When P substituting for Se (next to 2 Mo and 1 W) in a sheet of WMoSe4 (1 in 24) is calculated with r2SCAN meta-GGA (remark: doubtful: it includes the strain energy of another functional's geometry), the substitutional energy is 1.56 eV.
When rhombohedral Ta$_{5}$NbFe$_{7}$ (space group R3m, #160) is calculated with SevenNet-l3i5 (machine-learned potential), the incompressibility is 212 GPa.
When a Sn$_{\mathrm{Bi}}$ center (site 1 of 3) in a sheet of Bi$_{3}$SbSe$_{3}$Te$_{3}$ (substitution level 1/6) is calculated with DFT (PBEsol) (remark: doubtful: the moment doesn't fit the electron count, so bands are partly filled on this k-mesh), the M$_{tot}$ per cell is 0.751 μB and the maximum spin magnetic moment on a single atom is 0.095 μB.
We ran SevenNet-0+D3(BJ) (machine-learned potential) on a Se$_{\mathrm{Sb}}$ center in tetragonal In$_{3}$As$_{2}$Sb (space group I$\bar{4}$m2, #119) (substitution level 1/5) and found that its substitutional energy is -0.76 eV.
We ran DFT-LDA on a freestanding sheet of rhombohedral BiSbSTe$_{2}$ (space group R3m, #160) (N = 3 layers) (remark: doubtful) and found that its work function Φ is 4.36 eV.
We ran DFT (PBEsol) on cubic Al$_{3}$Cu (space group Pm$\bar{3}$m, #221) and found that its density of states within about 0.4 eV of the Fermi energy is 0.359 states/eV per atom, its Hill shear modulus is 39.67 GPa, its E$_{Hill}$ is 105.2 GPa, its alloy formation energy referenced to the Fm$\bar{3}$m phases of aluminum and copper is -34.49 meV atom⁻¹, its Poisson's ratio ν$_{H}$ in the Hill approximation is 0.326 and its longitudinal sound velocity v$_{l}$ (polycrystalline) is 6.147 km/s.
When the (11$\bar{2}$0) facet of rhombohedral Li$_{2}$CuAlAs$_{2}$ (space group R3m, #160) (film thickness 6.2 Å) is calculated with DFT (PBEsol), the work function Φ is 4.11 eV.
When orthorhombic WMoO$_{6}$ (space group Imma, #74) is calculated with vdW-DF-cx (remark: doubtful: the gap is so narrow that the bands may be crossed or inverted), the calculated E$_{gap}$ is 0.05 eV.
We ran DFT (PBEsol) on a neutral Vac$_{\mathrm{Be}}$ center in cubic Be$_{4}$TiV (space group F$\bar{4}$3m, #216) (24-atom simulation cell) and found that its average displacement of first-nearest-neighbor atoms away from the defect site is 0.025 Å and its displacement d$_{max}$ of the most displaced host atom is 0.073 Å.
We ran PET-OMAD-S+D3(BJ) (machine-learned potential) on the (11$\bar{2}$0) facet of rhombohedral In$_{2}$Ga$_{3}$P$_{5}$ (space group R3m, #160) (film thickness 7.9 Å) and found that its surface energy is 1.01 J/m².
When 1T'-MoTe$_{2}$ is calculated with PBE+D3(BJ), the mean atomic volume is 24.0 A^3/atom. Experiment gives MoTe2 (P63/mmc) a volume of 24.96 Å³/atom (diffraction).
When the (001) facet of orthorhombic TiRuSi (space group Pnma, #62) (film thickness 10.9 Å) is calculated with PET-OMat-S (machine-learned potential), the surface energy is 2.23 J/m².
We ran DFT (PBEsol) on a freestanding sheet of ZrSnSe$_{4}$ (remark: doubtful) and found that its work function Φ is 5.82 eV.
We ran PET-OMat-S (machine-learned potential) on the (100) facet of tetragonal La$_{2}$Co$_{2}$O$_{3}$Se$_{2}$ (space group I4/mmm, #139) (film thickness 4.0 Å) (remark: not the ground state) and found that its surface energy is 0.60 J/m².
When the (110) facet of zincblende InSb (space group F$\bar{4}$3m, #216) (film thickness 18.8 Å) is calculated with PBE+D3(BJ), the ionization potential (IP) is 4.50 eV. When it is measured, the ionisation energy is 4.77 eV (single crystal, (110) face, 300 K, p-type, 5e14 cm-3, photoelectric emission).
When monoclinic HfZrO$_{4}$ (space group Pc, #7) is calculated with DFT (PBE), the calculated E$_{gap}$ is 4.04 eV.
We ran DFT (PBE) on rhombohedral InAlO$_{3}$ (space group R3c, #161) and found that its effective mass of electrons is 0.27 m_e.
When a (110) film of ScS (about 11 Å thick, with Lu for the outermost Sc) is calculated with r2SCAN meta-GGA, the density of states within about 0.2 eV of the Fermi energy is 0.505 states/eV per atom.
We ran DFT-LDA on P substituting for Si (site 1 of 3) in GeSi9 (space group I-4) (1 in 27) (remark: doubtful: it includes the strain energy of another functional's geometry) and found that its substitutional energy is 0.12 eV.
When monoclinic Ge$_{4}$S$_{3}$Se$_{5}$ (space group C2, #5) is calculated with HSE06@PBE, the calculated E$_{g}$ (direct) is 2.779 eV.
We ran DFT (PBEsol) on the (110) facet of orthorhombic LiBiI$_{4}$ (space group Imma, #74) (film thickness 6.3 Å) and found that its surface energy is 0.19 J/m².
We ran DFT (PBEsol) on the (010) surface of HfTaSi (space group Pnma) (5.4 Å film) and found that its nearest-neighbor distance averaged over all atoms is 2.624 Å, its separation of the film's two opposite outermost atomic planes is 3.783 Å and its minimum atomic pair distance r$_{min}$ is 2.587 Å.
When a F$_{\mathrm{H}}$ center (next to 2 Ga, 2 H and 1 Zr) in monoclinic ZrGaH$_{3}$ (space group C2/c, #15) (substitution level 1/18) is calculated with DFT (PBEsol), the density of states within about 0.4 eV of the Fermi energy is 0.201 states/eV per atom.
When tetragonal Eu$_{3}$LuHg$_{2}$Cd$_{2}$ (space group P$\bar{4}$m2, #115) is calculated with MACE-MPA-0 (machine-learned potential), the incompressibility is 38 GPa.
When Ti4PdPt3Sn3Si (space group R3m) is calculated with PET-OMAD-S (machine-learned potential), the mean atomic volume is 18.6 A^3/atom.
We ran LAK on Sc substituting for Ti (site 1 of 2) in BaSrTi2O6 (space group Cm) (1 in 6) (remark: doubtful: it includes the strain energy of another functional's geometry) and found that its substitutional energy is 1.56 eV.
We ran MACE-MPA-0 (machine-learned potential) on tetragonal Ga$_{3}$SbS$_{4}$ (space group I4/mmm, #139) (remark: without LO-TO splitting) and found that its highest Γ-point phonon frequency is 209 cm⁻¹.
When the (11-20) surface of In2S3 (space group R-3) (12.9 Å film) is calculated with DFT-LDA, the conduction band minimum below the vacuum level is 5.72 eV.
We ran DFT (PBE) on N substituting for O (site 4 of 5) in Mg2Zn3O5 (space group R3m) (6.67% N) and found that its lattice parameter a is 3.263 Å, its unit-cell edge length c is 40.04 Å, its mean dopant–neighbour distance over the 4 closest atoms is 1.958 Å and its ΔV$_{atom}$/V$_{atom}$ is -0.114 %.
We ran WC on a neutral N$_{\mathrm{i}}$ center in rocksalt TiN (54-atom simulation cell) and found that its density of states within about 0.4 eV of the Fermi energy is 0.373 states/eV per atom.
When a freestanding sheet of hexagonal BP (space group P$\bar{6}$m2, #187) (thickness 1 layer) is calculated with HSE06@PBE, the conduction band minimum below the vacuum level is 3.98 eV.
We ran DFT (PBEsol) on the (110) facet of tetragonal GdYN$_{2}$ (space group P4/mmm, #123) (film thickness 9.8 Å) and found that its work function Φ is 2.91 eV.